Simulation summary

DFT (PBEsol) run on AlIn₃NSb₃ (space group R3m), +2.4% (0001) biaxial strain finished: lattice strain Δd/d0 of the (0001) planes = -1.841 %
DFT (PBE) run on ordered NiGe₀.₂₅Si₀.₇₅ (space group R3), -3.6% (0001) biaxial strain finished: lattice strain Δd/d0 of the (0001) planes = 4.860 %
DFT (PBE) run on InGa₃AlP₅ (space group Cm), same cell size and shape as InGa₃AlAs₅ finished: mean distance to the closest neighbouring atom = 2.495 angstrom, average P-site bond length (4 nearest neighbors) = 2.528 angstrom
CHGNet 0.3.0 (machine-learned potential) run on Pb₃SeTe₂ (space group P3̄m1) finished: elastic constant C44 = 3.02 GPa, Poisson's ratio (Voigt–Reuss–Hill average) = 0.452, polycrystalline longitudinal elastic wave velocity vl = 2.113 km s⁻¹, transverse sound velocity vt of the polycrystalline aggregate = 0.624 km s⁻¹, Debye temperature from elastic wave velocities = 65.55 K
rSCAN run on LaRhSi3 (space group I4mm) finished: density of states N(E) averaged over approximately EF ± 0.2 eV = 0.333 states/eV per atom
DFT (PBEsol) run on SnSi₂O₆ (space group C2), +2.4% (100) biaxial strain finished: calculated energy band gap = 3.31 eV
DFT (PBEsol) run on LuCrO3 (space group Pnma), at 9 GPa (remark: not the ground state; doubtful) finished: shortest Lu nearest-neighbour distance = 2.140 angstrom
EAM (force field) run on Pt₃Ag₂Cu₇ (space group P4̄m2) finished: atomic volume = 13.0 Å³ per atom
r2SCAN+D3(BJ) run on W2Mo2S3Te5 (space group Pm), +1.5% uniaxial strain along [100] finished: direction-averaged hole mass mh (harmonic mean) = 1.584 m0, strain energy per atom = 2.263 meV per atom, stress along the uniaxial loading direction (positive for tension) = 2.160 GPa
SevenNet-l3i5 (machine-learned potential) run on In₂Ga₂SeTe₃ (space group Fmm2), ε_[010] = +4.5%, uniaxial finished: strain energy per atom = 4.748 meV per atom, stress along the uniaxial loading direction (positive for tension) = 1.048 GPa
DFT (PBEsol) run on KEuAg₂As₂ (space group P3̄m1) finished: highest spin moment of any atom = 6.386 Bohr magnetons
DFT (PBEsol) run on spinel zinc gallate finished: calculated energy band gap = 2.22 eV
DFT (PBEsol) run on lithium fluoride (LiF), at 20 gigapascals (remark: doubtful) finished: direction-averaged hole mass mh (harmonic mean) = 2.136 m0
rVV10 run on TiSnSe₂Te₂, 2D sheet (remark: doubtful) finished: work function φ = 5.49 eV
r2SCAN meta-GGA run on Ge6O (space group P-31m), at 10 GPa (remark: doubtful: the k-mesh, or the interpolation on it, may be too coarse) finished: density of states N(E) averaged over approximately EF ± 0.2 eV = 0.417 states/eV per atom
DFT-LDA run on InAl₂Sb₃ (space group P3m1) finished: bulk modulus B = 53 GPa
HSE06@PBE run on ordered Mg₀.₅Zn₀.₅O (space group Imma) finished: calculated energy band gap = 3.74 eV; vs measured: Mg0.5Zn0.5O (alloy, P63mc): band gap 4.5 eV (film)
PBE+D3 run on GaB5N4P2 (space group Amm2), at 4.5 GPa finished: effective mass of electrons = 0.19 m0
PBE+D3(BJ) run on WMoS₂Se₂ (space group P6̄m2) finished: unit-cell parameter a = 3.211 angstrom, unit cell dimension c = 12.46 angstrom, crystal density = 7.491 g cm⁻³, mean distance to the closest neighbouring atom = 2.468 angstrom
r2SCAN meta-GGA run on Al₄HfTiO₁₀ (space group Amm2) finished: unit-cell parameter a = 9.919 angstrom, unit-cell parameter b = 3.611 angstrom, unit cell dimension c = 9.432 angstrom, crystal density = 4.859 g cm⁻³, mean distance to the closest neighbouring atom = 1.863 angstrom, shortest O nearest-neighbour distance = 1.801 angstrom
DFT (PBE) run on Ag₂CoSnO₄ (space group C2/m), spins antiparallel between neighbouring (001) planes finished: calculated energy band gap = 0.00 eV
RPBE run on AgLiCuS₂ (space group I4̄m2) finished: density of states N(E) averaged over approximately EF ± 0.2 eV = 0.562 states/eV per atom
r2SCAN meta-GGA run on cubic hafnia (space group Fm3̄m), at 3 gigapascals finished: calculated Eg^dir = 4.341 eV; vs measured: HfO2 (phase not stated) at ambient pressure: smallest direct gap 5.9 eV
r2SCAN meta-GGA run on WReS3Se, sheet finished: density of states N(E) averaged over approximately EF ± 0.2 eV = 0.511 states/eV per atom
DFT (PBEsol) run on Au₂ZnSnSe₄ (space group I4̄2m) finished: atomic volume = 25.5 Å³ per atom
PET-MAD-S 1.6 (machine-learned potential) run on ordered TiSi₀.₅Ge₀.₅ (space group C2/m), +2.4% (001) biaxial strain finished: strain energy per atom = 9.129 meV per atom, average in-plane stress (σxx + σyy)/2 (tensile > 0) = 3.865 GPa
r2SCAN meta-GGA run on Pb3HfTi2O9 (space group Cmmm) finished: unit-cell parameter a = 5.657 angstrom, unit-cell parameter b = 16.96 angstrom, unit cell dimension c = 4.020 angstrom, crystal density = 8.955 g cm⁻³, mean distance to the closest neighbouring atom = 2.099 angstrom, shortest Ti nearest-neighbour distance = 1.914 angstrom
DFT (PBE) run on VO2(B) (space group C2/m), +1.8% shear strain between [010] and [001] finished: net magnetization = 0.33 μB per atom
DFT (PBE) run on hcp nickel (space group P6₃/mmc), -1.5% (0001) biaxial strain finished: net magnetization = 0.65 μB per atom; vs measured: unstrained Ni (fcc, Fm-3m): saturation moment per atom 0.6 μB
DFT-LDA run on LiCaSn₂ (space group F4̄3m) finished: density of states N(E) averaged over approximately EF ± 0.2 eV = 0.458 states/eV per atom, mean carrier speed at the Fermi energy = 5.611 10⁵ m/s
MACE-MPA-0 (machine-learned potential) run on HfGe2SiO8 (space group C2) finished: shear modulus (VRH average) = 19.68 GPa, modulus of elasticity (Hill average) = 43.29 GPa, Poisson's ratio (Voigt–Reuss–Hill average) = 0.100, polycrystalline longitudinal elastic wave velocity vl = 3.472 km s⁻¹, transverse sound velocity vt of the polycrystalline aggregate = 2.315 km s⁻¹, Debye temperature from elastic wave velocities = 287.0 K
revPBE run on Ga2NP (space group P3m1), -1.5% biaxial strain in the (0001) plane (remark: doubtful: it includes the strain energy of another functional's geometry) finished: strain energy per atom = -0.984 meV per atom